- AsCsNa₂ in R-3m: PET-OMat-S (machine-learned potential) bulk modulus 11 GPa
- Al₈Cu in I4/mmm: PET-OMat-S (machine-learned potential) bulk modulus 79 GPa
- Al₃Cu₂Pt in P4/mmm: DFT-r2SCAN bulk modulus 152 GPa
- Bi₂Ti₆Zn in P-62m: SevenNet-0 (machine-learned potential) bulk modulus 111 GPa
- Ca3W2O7 in I4/mmm: DFT-PBEsol bulk modulus 180 GPa
- CuTiV₂ in P4mm: PET-OMat-S (machine-learned potential) bulk modulus 136 GPa
- F₆KMnV in P312: CHGNet 0.3.0 (machine-learned potential) bulk modulus 20 GPa
- CdHg4Se5 in I-4: DFT (LDA) bulk modulus 70 GPa
- Br₆Ca₂Pb in P-31m: vdW-DF3-opt2 bulk modulus 16 GPa
- AuCu₂Fe in R-3m: EAM (force field) bulk modulus 128 GPa
- AsO₆SbSr in P-31c: DFT-PBEsol bulk modulus 109 GPa
- CoMgO₂ in Pmmm: rigid-ion Morse (force field) bulk modulus 163 GPa
- Au₇Co in I4/mmm: PET-OMat-S (machine-learned potential) (remark: not the ground state) bulk modulus 134 GPa
- ordered Mg₀.₈Zn₀.₂Te in R-3m: PET-MAD-S 1.6 (machine-learned potential) bulk modulus 47 GPa
- Bi₄Sc₅Te in I4/mmm: SevenNet-0 (machine-learned potential) bulk modulus 57 GPa
- Cd5Mg2Se2Te5 in R3m: SevenNet-l3i5+D3(BJ) (machine-learned potential) bulk modulus 40 GPa
- IrRe₃ in Pm-3m, constrained to the Mn₃Ir lattice: DFT-PBEsol bulk modulus 1045 GPa
- dry ice (CO₂): PET-OMat-S+D3(BJ) (machine-learned potential) bulk modulus 7 GPa [experiment: bulk modulus 6.1 GPa (I)]
- B₂Cu₃Y in P6/mmm: DFT-PBEsol bulk modulus 164 GPa
- BaLa₄Y₄ in I4/mmm: DFT-PBEsol bulk modulus 30 GPa
- CO in Fm-3m: rev-vdW-DF2 bulk modulus 177 GPa [experiment: CO (P63/mmc): bulk modulus 1.338 GPa (single crystal, 67.6 K, adiabatic)]
- Ca₈Ni₃Pt in Pm: PET-OMat-S (machine-learned potential) bulk modulus 25 GPa
- CdLi₂Se₃SiTe in Cm: MACE-MPA-0 (machine-learned potential) bulk modulus 28 GPa
- Cd₅MgS₆ in C222: PET-MAD-S 1.6 (machine-learned potential) bulk modulus 60 GPa